First-principles data

1. ordered Hf$_{0.5}$Zr$_{0.5}$O$_{2}$ (P$\bar{4}$m2): MACE-MPA-0 (machine-learned potential) (remark: without LO-TO splitting) maximum zone-center phonon frequency (no LO-TO splitting) 630 cm^-1
2. CuInTe$_{2}$ (R$\bar{3}$m): PBE (remark: without LO-TO splitting) maximum zone-center phonon frequency (no LO-TO splitting) 131 cm^-1
3. 3C-SiC, +3% biaxial strain in (001), no Poisson relaxation: PET-OMat-S (machine-learned potential) (remark: without LO-TO splitting) maximum zone-center phonon frequency (no LO-TO splitting) 725 cm^-1; vs experiment: unstrained SiC (3C (zinc blende), F-43m): highest zone-centre phonon 797.5 cm⁻¹ (292 K, FTIR reflectance)
4. MgMn$_{3}$F$_{8}$ (Immm): MACE-MPA-0 (machine-learned potential) (remark: without LO-TO splitting) maximum zone-center phonon frequency (no LO-TO splitting) 418 cm^-1
5. SnSeTe (P6$_{3}$mc), using the MoSeTe cell parameters: rev-vdW-DF2 (remark: without LO-TO splitting) maximum zone-center phonon frequency (no LO-TO splitting) 161 cm^-1
6. LiAl$_{5}$S$_{8}$ (F$\bar{4}$3m): AM05 (remark: without LO-TO splitting) maximum zone-center phonon frequency (no LO-TO splitting) 474 cm^-1
7. Al$_{2}$NP (P3m1): RPBE (remark: without LO-TO splitting) maximum zone-center phonon frequency (no LO-TO splitting) 620 cm^-1
8. ordered Mg$_{0.8}$Zn$_{0.2}$Se (I4/m): PBE (remark: without LO-TO splitting) maximum zone-center phonon frequency (no LO-TO splitting) 223 cm^-1
9. TiO$_{2}$ (P4$_{2}$/nmc), at 2 GPa: MACE-MPA-0+D3(BJ) (machine-learned potential) (remark: without LO-TO splitting) maximum zone-center phonon frequency (no LO-TO splitting) 608 cm^-1; vs experiment: TiO2 (rutile, P42/mnm) at ambient pressure: highest zone-centre phonon 826 cm⁻¹ (B2g, highest Raman-active mode)
10. ordered Ge$_{0.125}$Si$_{0.875}$ (Pmm2), at 2 GPa: LDA (remark: without LO-TO splitting) maximum zone-center phonon frequency (no LO-TO splitting) 523 cm^-1
11. AgPbAs (P42/mmc), at 6 GPa: SevenNet-l3i5 (machine-learned potential) (remark: without LO-TO splitting) maximum zone-center phonon frequency (no LO-TO splitting) 268 cm^-1
12. TaWAl$_{6}$ (C2/m): PET-MAD-S 1.6 (machine-learned potential) (remark: without LO-TO splitting) maximum zone-center phonon frequency (no LO-TO splitting) 382 cm^-1
13. cubic perovskite PbSnO3 (Pm-3m): PBE (remark: without LO-TO splitting) maximum zone-center phonon frequency (no LO-TO splitting) 636 cm^-1
14. Tl$_{2}$Ge$_{2}$Cl$_{3}$Br$_{3}$ (P$\bar{4}$m2): LDA (remark: without LO-TO splitting) maximum zone-center phonon frequency (no LO-TO splitting) 226 cm^-1
15. LuAlN$_{2}$ (I4$_{1}$/amd): PET-OMat-S (machine-learned potential) (remark: without LO-TO splitting) maximum zone-center phonon frequency (no LO-TO splitting) 629 cm^-1
16. Al$_{2}$Cu (P$\bar{3}$m1), (11$\bar{2}$0) in-plane biaxial strain of +3%: PBEsol (remark: without LO-TO splitting) maximum zone-center phonon frequency (no LO-TO splitting) 314 cm^-1
17. L10 MnGa (P4/mmm), at 3 GPa: LDA (remark: without LO-TO splitting) maximum zone-center phonon frequency (no LO-TO splitting) 293 cm^-1
18. WMoS$_{2}$Se$_{2}$, free-standing 2D crystal, +0.75% equibiaxial in-plane strain: PBEsol (remark: without LO-TO splitting) maximum zone-center phonon frequency (no LO-TO splitting) 407 cm^-1
19. CaF2-type NiSi$_{2}$, (111) in-plane biaxial strain of -1%: GFN1-xTB (tight binding) (remark: without LO-TO splitting) maximum zone-center phonon frequency (no LO-TO splitting) 200 cm^-1
20. CrC (P$\bar{6}$m2), using the WC cell parameters: MACE-MPA-0 (machine-learned potential) (remark: without LO-TO splitting) maximum zone-center phonon frequency (no LO-TO splitting) 242 cm^-1
21. Al$_{2}$BN$_{3}$, free-standing 2D crystal, -2% equibiaxial in-plane strain: PET-MAD-S 1.6 (machine-learned potential) (remark: without LO-TO splitting) maximum zone-center phonon frequency (no LO-TO splitting) 1280 cm^-1
22. TaNbV2O10 (Pm), -2.4% biaxial strain in the (100) plane: r2SCAN (remark: without LO-TO splitting) maximum zone-center phonon frequency (no LO-TO splitting) 1038 cm^-1
23. D022-TiGa$_{3}$: PET-MAD-S 1.6 (machine-learned potential) (remark: without LO-TO splitting) maximum zone-center phonon frequency (no LO-TO splitting) 265 cm^-1
24. TiW (Pm$\bar{3}$m), (001) in-plane biaxial strain of -1%: PET-OMAD-S (machine-learned potential) (remark: without LO-TO splitting) maximum zone-center phonon frequency (no LO-TO splitting) 270 cm^-1
25. MoS$_{2}$, free-standing 2D crystal, -1.6% equibiaxial in-plane strain: REBO (force field) (remark: without LO-TO splitting) maximum zone-center phonon frequency (no LO-TO splitting) 505 cm^-1
26. In$_{3}$SbPAs (P3m1): PET-OMAD-S+D3(BJ) (machine-learned potential) (remark: without LO-TO splitting) maximum zone-center phonon frequency (no LO-TO splitting) 313 cm^-1
27. rock-salt InN: PBEsol (remark: without LO-TO splitting) maximum zone-center phonon frequency (no LO-TO splitting) 277 cm^-1; vs experiment: InN (F-43m): highest zone-centre phonon 457 cm⁻¹ (film, Raman scattering)
28. Hf$_{2}$TiGeO$_{8}$ (P2/m): PBEsol (remark: without LO-TO splitting) maximum zone-center phonon frequency (no LO-TO splitting) 799 cm^-1
29. BiSb$_{5}$Te$_{6}$ (P3m1): PET-OMAD-S+D3(BJ) (machine-learned potential) (remark: without LO-TO splitting) maximum zone-center phonon frequency (no LO-TO splitting) 170 cm^-1
30. Al3P2As (Imm2): PBEsol (remark: without LO-TO splitting) maximum zone-center phonon frequency (no LO-TO splitting) 431 cm^-1
31. CuAu-ordered GaAs$_{0.5}$Sb$_{0.5}$, +3% biaxial strain in (001), no Poisson relaxation: PBEsol (remark: without LO-TO splitting) maximum zone-center phonon frequency (no LO-TO splitting) 224 cm^-1
32. TiGeO4 (F-43m), at 1.5 GPa: rigid-ion Morse (force field) (remark: without LO-TO splitting) maximum zone-center phonon frequency (no LO-TO splitting) 1064 cm^-1